Calculated properties

DFT-r2SCAN gives Sc3N2S (P63/mmc) an atomic volume of 13.3 A^3/atom.
DFT-r2SCAN gives Cr4Ga2CN (P-3m1) an atomic volume of 11.6 A^3/atom.
r2SCAN+rVV10 gives Rb3Au3As2 (R-3m) an atomic volume of 29.2 A^3/atom.
DFT-r2SCAN predicts that intermetallic Ca11Au4In9 (Cmmm) has an atomic volume of 26.2 A^3/atom.
DFT-HSE06 predicts that MgGa2SnN4 (Pmn21) has an atomic volume of 12.5 A^3/atom.
r2SCAN+rVV10 predicts that CsCl-type LaZn (Pm-3m) has an atomic volume of 26.0 A^3/atom. Measurements on it find a volume of 26.37 Å³/atom (diffraction).
DFT-r2SCAN gives Mn3Pd3Au2 (Cmmm) an atomic volume of 15.5 A^3/atom.
r2SCAN+rVV10 predicts that TlCaAsO4·6H2O (Pmn21) has an atomic volume of 10.5 A^3/atom.
DFT-HSE06 predicts that Sr2Ga2O5 (Pbca) has an atomic volume of 14.4 A^3/atom.
r2SCAN+rVV10 gives intermetallic Fe2Zn (I4/mmm) an atomic volume of 12.2 A^3/atom.
DFT-HSE06 predicts that silver magnesium aluminum telluride (AgMg2AlTe4) (I-4) has an atomic volume of 32.3 A^3/atom.
DFT-r2SCAN gives Bi3AsSe3 (P21/m) an atomic volume of 30.9 A^3/atom.
DFT-HSE06 gives copper magnesium tin selenide (Cu2MgSnSe4) (I-4) an atomic volume of 24.3 A^3/atom.
DFT-HSE06 predicts that Sr3As4 (Fdd2) has an atomic volume of 28.8 A^3/atom. Measurements on it find a volume of 28.30 Å³/atom (diffraction).
r2SCAN+rVV10 gives magnesium cadmium telluride (MgCd2Te3) (Cc) an atomic volume of 34.2 A^3/atom.
r2SCAN+rVV10 gives copper cadmium indium sulfide (CuCd2InS4) (I-42m) an atomic volume of 22.9 A^3/atom.